Computed values

We ran r2SCAN+rVV10 on Ca2CuSb2 (Cmc21) and found that its calculated band gap with SOC is 0.00 eV. We ran r2SCAN meta-GGA on NaYb(SO4)F (No. 15) and found that its calculated band gap with SOC is 0.00 eV. When Ta2Ni9Au (No. 123) is calculated with r2SCAN meta-GGA, the calculated band gap with SOC is 0.00 eV. We ran r2SCAN meta-GGA on Hf2Al3Ge3 (No. 115) and found that its calculated band gap with SOC is 0.00 eV. We ran r2SCAN meta-GGA on La2Rh2AuSi3 (No. 38) and found that its calculated band gap with SOC is 0.00 eV. We ran r2SCAN+U on La3Mn4CmO12 (No. 6) and found that its calculated band gap with SOC is 0.00 eV. When ZrNiRhIr (Pmmm) is calculated with r2SCAN meta-GGA, the calculated band gap with SOC is 0.00 eV. We ran r2SCAN+rVV10 on Rb3Ce2HfSe6 (No. 12) and found that its calculated band gap with SOC is 0.00 eV. We ran r2SCAN+rVV10 on MnCrTe4 (No. 10) and found that its calculated band gap with SOC is 0.00 eV. We ran r2SCAN meta-GGA on PdCu2Au (No. 139) and found that its calculated band gap with SOC is 0.00 eV. When Mg6Rh5Pt (No. 71) is calculated with r2SCAN meta-GGA, the calculated band gap with SOC is 0.00 eV. We ran HSE06 hybrid DFT on PtTe (No. 63) and found that its calculated band gap with SOC is 0.00 eV. Experiment gives PtTe (R-3m) a band gap of 0 eV (a metal, no gap). When ordered Cu4Te0.5S2.5 (No. 216) is calculated with HSE06 hybrid DFT, the calculated band gap with SOC is 0.00 eV. When Ag14InBi (No. 123) is calculated with r2SCAN meta-GGA, the calculated band gap with SOC is 0.00 eV. When Sr2NiSbN (No. 123) is calculated with HSE06 hybrid DFT, the calculated band gap with SOC is 0.00 eV. We ran r2SCAN meta-GGA on Y4AuGaO (Cmcm) and found that its calculated band gap with SOC is 0.00 eV.